Calculated properties

Task: estimate the r2SCAN+rVV10 result for the 99Ru Mössbauer spectrum of Mn2RuTe6 (P-31m).
Answer: Ru IS vs. Ru metal -0.58 mm/s, nuclear quadrupole coupling constant of ruthenium 0.05 mm/s, V$_{zz}$ at the Ru nucleus 0.68 ×10²¹ V/m² and Ru-site field-gradient asymmetry parameter 0.00

Task: estimate the GW (G0W0 from r2SCAN) result for fergusonite LaNbO$_{4}$ (C2/c).
Answer: calculated E$_{g}$^dir 5.90 eV, Z factor at the valence band edge 0.76, quasi-particle pole strength at the conduction band bottom 0.81, calculated band gap in the presence of spin-orbit coupling 5.84 eV and calculated direct band gap with SOC 5.90 eV
Experimentally, it has a band gap of 4.35 eV (monoclinic fergusonite, powder, UV-vis diffuse reflectance) and an optical gap of 4.35 eV (from a fit that allows for excitons, at an unstated temperature, by diffuse reflectance, on a powder).

Q: What does r²SCAN give for SrSc$_{2}$S$_{3}$ (P$\bar{3}$m1)?
A: The mean net atomic charge of Sr from Bader analysis is 1.43 e, the mean net atomic charge of Sc from Bader analysis is 1.65 e and the mean net atomic charge of S from Bader analysis is -1.58 e.

Task: estimate the r²SCAN result for La12Cu5Al (Immm).
Answer: ΔE$_{f}$ -0.11 eV per atom